Simulation summary

We ran DFT (r2SCAN) on Au4Mg3 (Immm, #71) (on the lattice of Au4Ag3) and found that its mean distance to the nearest neighbour is 2.849 Å and its mean distance from the Mg site to its 12 nearest neighbours is 2.913 Å.
When Ga2Al2NP3 (P3m1, #156) is calculated with DFT-PBEsol, the elastic constant C44 is 42.59 GPa, the Poisson's ratio (Hill average) is 0.286, the Vickers hardness (empirical estimate) is 7.376 GPa, the longitudinal speed of sound in a polycrystal is 6.799 km/s, the transverse speed of sound in a polycrystal is 3.721 km/s and the elastic Debye temperature is 474.3 K.
We ran r²SCAN+D3(BJ) on niobium(IV) telluride (NbTe2) (P6_3/mmc, #194) (+2% biaxial strain in the (0001) plane) and found that its strain normal to the (0001) plane is -1.397 %.
When dicobalt boride (Co2B) (I4/mcm, #140) (at 5 GPa) is calculated with MACE-MPA-0 (machine-learned potential), the volume is 8.4 Å³ per atom. When Co2B (I4/mcm) at ambient pressure is measured, the volume is 8.85 Å³/atom (diffraction).
When MnAu3Cu (C2/c) is calculated with DFT (r2SCAN), the net moment is 0.87 μB per atom.
When Hf2SiNi4Ge4 (Immm) is calculated with HISS, the computed band gap is 0.00 eV.
When LiNbCoAl (F-43m, #216) is calculated with SG4, the elastic constant C44 is 117.1 GPa, the median energy of the optical transitions is 2.152 eV, the Poisson's ratio (Hill average) is 0.231, the longitudinal speed of sound in a polycrystal is 6.936 km/s, the transverse speed of sound in a polycrystal is 4.101 km/s and the elastic Debye temperature is 578.1 K.
We ran DFT (r2SCAN) on CuNi5Mn2 (I4/mmm, #139) and found that its density is 8.567 g/cm³, its mean distance to the nearest neighbour is 2.511 Å, its lattice constant a is 5.075 Å, its lattice constant c is 7.028 Å and its mean distance from the Mn site to its 12 nearest neighbours is 2.520 Å.